Computed values

Within DFT-PBEsol, FePt2Ta (I4/mmm, #139) (magnetic ordering: 120° spiral) is found to have a density of electronic states g(E) within roughly 0.4 eV on either side of the Fermi level of 0.732 states/eV per atom, a maximum local spin moment of 2.194 Bohr magnetons and an energy relative to the FM-initialized state of 105.6 meV per Fe atom.
C2H6Cl5TaTe (Cmc2_1, #36) was studied in rVV10, where its V/N equals 17.3 Å³/atom. Experimentally, it has a volume of 17.25 Å³/atom (100 K, diffraction).
Within hybrid DFT (HSE06), Co3Pd5 (Pmm2) (remark: doubtful: the cell isn't fully relaxed) is found to have a formation enthalpy of -0.20 eV/atom.
Within DFT-PBEsol, strontium pyroniobate (Cmc2_1, #36) (uniaxial [001] strain of -0.8%) is found to have an E_strained − E_unstrained of 0.506 meV/atom and a uniaxial normal stress (compression negative) of -1.294 GPa.
Within HSE06+D3, krypton (Fm-3m, #225) (under 3 GPa) is found to have a calculated Eg^dir of 8.940 eV and a directional harmonic mean hole mass ⟨1/mh*⟩⁻¹ of 1.261 m₀. Experimentally, Kr (solid, Fm-3m) at ambient pressure has a band gap of 11.6 eV (single crystal).
LaNi2O4 (I41/a) was studied in DFT-PBEsol, where its bulk modulus B equals 171 GPa.
GeMoTi (Pnma, #62) (uniaxial [010] strain of +2%) was studied in TASK, where its density of electronic states g(E) within roughly 0.4 eV on either side of the Fermi level equals 0.454 states/eV per atom.
HgMg2S2Te (I-4m2, #119) was studied in PET-OMat-S (machine-learned potential), where its G_VRH equals 15.28 GPa, its VRH Young's modulus equals 41.23 GPa, its C11 equals 74.92 GPa, its C12 equals 26.28 GPa, its C13 equals 38.00 GPa and its C33 equals 56.18 GPa.